First-principles data

Experimentally, CdS (F-43m) has a volume of 24.81 Å³/atom (diffraction). With r2SCAN+rVV10, we obtain for zinc-blende cadmium monosulfide (space group F-43m, cubic) a cell volume per atom of 25.0 Å³/atom.

Experimentally, Mn2Ti (P63/mmc) has a volume of 13.38 Å³/atom (diffraction). With r²SCAN, we obtain for C14 Mn2Ti a cell volume per atom of 14.2 Å³/atom.

With r²SCAN, we obtain for ScTi9N9 (space group P-1) a cell volume per atom of 10.1 Å³/atom.

In the lab, CdSe (P63mc) shows a volume of 28.05 Å³/atom (diffraction). With r²SCAN, we obtain for sphalerite-type cadmium(II) selenide a cell volume per atom of 28.8 Å³/atom.

With r²SCAN, we obtain for IrRbS2 (space group R-3m, rhombohedral) a cell volume per atom of 21.1 Å³/atom.

Calculations on ordered CdTe0.2Se0.8 (space group P3m1, trigonal) with r²SCAN yield a cell volume per atom of 30.1 Å³/atom.

Calculations on S2SeTa2 (space group P21/m, monoclinic) with r²SCAN yield a cell volume per atom of 18.9 Å³/atom.

Calculations on CeRu4As12 (space group Im-3) with r²SCAN yield a cell volume per atom of 18.2 Å³/atom.

Measurements on Ca2MgSi2O7 (P-421m) find a volume of 12.81 Å³/atom (297 K, diffraction). Calculations on akermanite dicalcium magnesium disilicate with r²SCAN yield a cell volume per atom of 12.7 Å³/atom.

Experimentally, Al2Th (P6/mmm) has a volume of 23.13 Å³/atom (diffraction). With r²SCAN, we obtain for Al2Th (space group Fd-3m, cubic) a cell volume per atom of 21.6 Å³/atom.

As measured, Ba2LaO6Ru (P-1) has a volume of 15.59 Å³/atom (diffraction). With r²SCAN, we obtain for Ba2LaO6Ru (space group C2/m, monoclinic) a cell volume per atom of 15.7 Å³/atom.

In experiments on C6MgN6Na4S6 (P-31c), the volume is 19.66 Å³/atom (diffraction). Calculations on C6MgN6Na4S6 (space group P-31c, trigonal) with r²SCAN yield a cell volume per atom of 19.3 Å³/atom.

Calculations on Fe3MnSi8 (space group P4/mmm, tetragonal) with r²SCAN yield a cell volume per atom of 12.4 Å³/atom.

Experimentally, LaSi (Pnma) has a volume of 25.16 Å³/atom (diffraction). Calculations on FeB-type LaSi (space group Pnma) (no spin) with r²SCAN yield a cell volume per atom of 25.9 Å³/atom.

Calculations on Co2Ga4Mn (space group R-3m, rhombohedral) with r²SCAN yield a cell volume per atom of 13.3 Å³/atom.

Calculations on AgCl6Cs2Mn (space group I4/mmm, tetragonal) with HSE06 yield a cell volume per atom of 28.5 Å³/atom.